DFT results

| Crystal | Space group | System | measured | Functional | Remark | Highest phonon wavenumber at q = 0 (without LO–TO splitting) [cm-1] |
|---|---|---|---|---|---|---|
| PbSiSb2 | #160 | - | - | PBE+D3(BJ) | without LO-TO splitting | 368 |
| CdPbSeTe | #160 | ε_[0001] = +1.6%, uniaxial | - | PET-OMat-S (machine-learned potential) | without LO-TO splitting | 127 |
| tetragonal WSi2 | #139 | - | WSi2 (I4/mmm): highest zone-centre phonon 450 cm⁻¹ (film, Raman scattering) | PET-OMat-S (machine-learned potential) | without LO-TO splitting | 434 |
| VNb3C2 | #156 | [0001], [11-20] shear strain component = +3.6% | - | PET-OMat-S (machine-learned potential) | without LO-TO splitting | 632 |
| alpha-quartz SiO2 | P3121 | +2.25% biaxial strain in the (0001) plane | unstrained SiO2 (P3221): highest zone-centre phonon 1157 cm⁻¹ (1.5 K, infrared reflectivity fit) | PBEsol | without LO-TO splitting | 1148 |
| Sn2AuPd5 | #38 | - | - | PET-OMat-S (machine-learned potential) | without LO-TO splitting | 182 |
| rutile SnO2 | - | - | highest zone-centre phonon 782 cm⁻¹ (rutile, single crystal, B2g) | RPBE | without LO-TO splitting | 701 |
| FeCdOS | #160 | - | - | PET-OMat-S (machine-learned potential) | doubtful: it relaxed to a cell whose proportions differ from the given one's by over 8%; without LO-TO splitting | 334 |